Computed values

Q: What does r²SCAN give for HfGe₂ (Fddd)?
A: The average volume per atom is 17.6 A^3/atom.
In the lab, HfGe2 (Cmcm) shows a volume of 18.03 Å³/atom (diffraction).